Calculated properties

Mn2Fe3 (C2/c), (20-1) surface / r²SCAN (remark: on (20−1), N next to Fe and Mn, H to Fe) / DFT-r2SCAN reaction barrier for NH3 dissociation from the adsorbed molecular precursor: 0.91 eV / Ea(NH3(g) dissociative adsorption, r2SCAN): 0.02 eV / ETS(NH3 dissociation, r²SCAN): 0.019 eV
Sr20Au7SbO32 (I-42m) / r²SCANh (remark: the magnetic order is undecided) / net magnetic moment μ: 0.03 μB/atom
rhombohedral Bi2Se3 (R-3m) / SCAN / net magnetic moment μ: 0.00 μB/atom
zincblende MgSe / r²SCAN / modulus of rigidity (G): 18 GPa / E-modulus: 47 GPa
In2SeS (R3m) / optB86b-vdW / E_f: -0.51 eV per atom
double perovskite NbO6ScSr2 (P2_1/c) / r²SCAN / low-frequency dielectric constant: 39.7
Ba3Lu4O9 (R32) / HSE / computed E_gap: 4.72 eV; vs lab value: Ba3Lu4O9 (R3): band gap 5.64 eV (powder, diffuse reflectance)
C2GaHf3 (P6_3/mmc) / r²SCAN / net magnetic moment μ: 0.00 μB/atom
Ga4PbSb2Te(114) (I-42m) / r²SCAN+rVV10 / surface energy γ: 0.62 J m⁻²
In3O6V (R-3) / r²SCAN+U / computed E_gap: 0.44 eV
CaHf(BO3)2 (R-3) / r²SCAN+rVV10 / elongation of the equilibrium crystal shape: 1 / particle flatness (Wulff model): 1.05 / fractional area of the dominant set of symmetry-equivalent faces on the Wulff polyhedron: 63 % / surface energy weighted by Wulff facet area fractions: 1.03 J m⁻² / ΔEf (5 nm particle): -3.144 eV per atom / Wulff crystal sphericity: 0.906
MnCo4Ge6 (I-42m), dilute Bi solute / r²SCAN / dilute heat of solution of Bi: 0.96 eV / enthalpy of dissolution per Bi atom at saturation: 0.96 eV / misfit volume of Bi: 10.6 Å3
clinoenstatite-type GeMgO3 / r²SCAN / energy of the self-trapped hole level above the valence band maximum: 2.00 eV / self-trapped hole (STH) binding energy: 0.70 eV
NbNi4P4Ti4 (I4/m) / r²SCAN / incompressibility: 201 GPa
Mn6O12Sb(0001) (R-3) / r²SCAN / surface energy γ: 0.64 J m⁻²
Ag2GeHgS3Se (Cm) / HSE / computed E_gap: 1.06 eV